{"compound": "rock-salt chromium nitride", "space_group": "No. 225", "method": "TM", "remark": "not the ground state", "volume [Å³/atom]": 9.0, "measured": "volume 8.92 Å³/atom (diffraction)"}
{"compound": "monoclinic Ge1 Li2 S4 Sn1", "space_group": "No. 8", "system": "Si atom occupying a Ge lattice site (Si_Ge), 1 in 4", "method": "MACE-MPA-0 (machine-learned potential)", "substitution energy [eV]": -0.96}
{"compound": "orthorhombic Y-Zr-Ga compound YZr2Ga(1 1 0) surface", "space_group": "No. 63", "system": "4.2 Å film", "method": "DFT (LDA)", "remark": "doubtful", "density of states within about 0.2 eV of the Fermi level [states/eV per atom]": 1.518}
{"compound": "tetragonal C3 Hf3 N2 Nb2(1 1 0) surface", "space_group": "No. 139", "system": "9.0 Å film", "method": "r²SCAN+SOC", "calculated band gap [eV]": 0.00}
{"compound": "trigonal La-Pd-Ni-Sn compound La3Pd2NiSn3", "space_group": "No. 157", "system": "Sb atom occupying a Sn lattice site (Sb_Sn), 1 in 9", "method": "DFT-r2SCAN", "lattice constant a [Å]": 7.703, "lattice constant c [Å]": 4.113, "mean distance from the doped site to its 12 nearest neighbours [Å]": 3.210, "change in volume per atom [%]": 0.259}
{"compound": "MgHf2S4", "space_group": "C2/m", "system": "(001) surface, 11.0 Å film", "method": "DFT-PBEsol", "work function [eV]": 4.92}
{"compound": "monoclinic Mg1 O6 Po1 Sr2", "space_group": "No. 12", "system": "neutral O vacancy defect (Vac_O) (3-fold site), 30-atom cell", "method": "DFT-HSE06", "remark": "doubtful", "calculated widest gap near the Fermi level [eV]": 1.815}
{"compound": "orthorhombic Zr-Pt-Pd compound ZrPt4Pd(0 1 0) surface", "space_group": "No. 63", "system": "11.9 Å film", "method": "DFT-HSE06", "work function [eV]": 4.66}
{"compound": "hexagonal rubidium mercury sulfide Rb6HgS4", "space_group": "No. 186", "system": "P atom occupying a S lattice site (P_S) (8-fold site), 1 in 16", "method": "r²SCAN+rVV10", "net spin moment of the cell [μB]": 1, "largest spin moment on one atom [μB]": 0.495}
{"compound": "hexagonal tungsten chromium nitride W3Cr2N5", "space_group": "No. 187", "method": "optB86b-vdW", "density of states within about 0.4 eV of the Fermi level [states/eV per atom]": 0.695}
{"compound": "β-mercury sulfide", "space_group": "No. 216", "system": "Ag atom occupying a Hg lattice site (Ag_Hg), 1 in 27", "method": "DFT-PBEsol", "remark": "doubtful", "net spin moment of the cell [μB]": 0.276, "largest spin moment on one atom [μB]": 0.027}
{"compound": "cubic magnesium ruthenium hydride Mg2RuH6(1 1 1) surface", "space_group": "No. 225", "system": "15.2 Å film", "method": "BLYP", "remark": "doubtful: it includes the strain energy of another functional's geometry", "surface energy [J/m2]": 0.25}
{"compound": "orthorhombic Cl4 H2 O2 Rb2 Se1", "space_group": "No. 36", "system": "neutral interstitial H (H_i), 44-atom cell", "method": "DFT-HSE06", "remark": "doubtful: a hybrid seldom loses a moment, so this one has probably kept a false state from its start", "calculated widest gap near the Fermi level [eV]": 2.186, "calculated gap between filled and empty levels [eV]": 0.000, "net spin moment of the cell [μB]": 0.000, "largest spin moment on one atom [μB]": 0.000}
{"compound": "tetragonal W-Mo compound WMo(1 0 0) surface", "space_group": "No. 129", "system": "4.4 Å film", "method": "DFT-r2SCAN", "work function [eV]": 4.50}
{"compound": "hexagonal titanium copper antimonide Ti5CuSb3", "space_group": "No. 193", "system": "Mo atom occupying a Ti lattice site (Mo_Ti) (8-fold site), 1 in 20", "method": "GAM", "density of states within about 0.4 eV of the Fermi level [states/eV per atom]": 0.781}
{"compound": "Bi2Sb4Se4Te5", "space_group": "Cm", "system": "sheet, 2 layers", "method": "DFT-r2SCAN", "remark": "doubtful", "ionization potential [eV]": 4.84}
{"compound": "tetragonal Rh-Al compound RhAl3", "space_group": "No. 136", "system": "Ga atom occupying an Al lattice site (Ga_Al) (2-fold site), 1 in 24", "method": "BEEF-vdW", "remark": "doubtful: it includes the strain energy of another functional's geometry", "substitution energy [eV]": 0.14}
{"compound": "trigonal Mo1 Se3 Te1 Ti1", "space_group": "No. 156", "system": "P atom occupying a Se lattice site (P_Se) (site 2 of 3), 1 in 12", "method": "rVV10", "density of states within about 0.4 eV of the Fermi level [states/eV per atom]": 0.481}
{"compound": "LiMn2Rh3", "space_group": "P4/mmm", "method": "PET-OMat-S (machine-learned potential)", "volume [Å³/atom]": 13.2}
{"compound": "tetragonal Mo-Ru-Al compound MoRu4Al3", "space_group": "No. 139", "method": "MACE-MPA-0 (machine-learned potential)", "lowest optical phonon at the zone centre (negative if imaginary) [cm⁻¹]": 138.8}
{"compound": "monoclinic Ba-Au-Sn compound Ba2Au2Sn", "space_group": "No. 12", "method": "DFT-r2SCAN", "density of states within about 0.4 eV of the Fermi level [states/eV per atom]": 0.362}
{"compound": "V4AgTe8", "space_group": "F-43m", "method": "DFT-PBEsol", "formation energy [eV/atom]": -0.27}
{"compound": "rhombohedral B1 C3 Ga4 Zr8", "space_group": "No. 166", "method": "PET-OMAD-S (machine-learned potential)", "bulk modulus [GPa]": 119}
{"compound": "V4CP2N", "space_group": "P-3m1", "system": "O substituting for N, 1 in 4", "method": "DFT-r2SCAN", "density of states within about 0.4 eV of the Fermi level [states/eV per atom]": 0.593}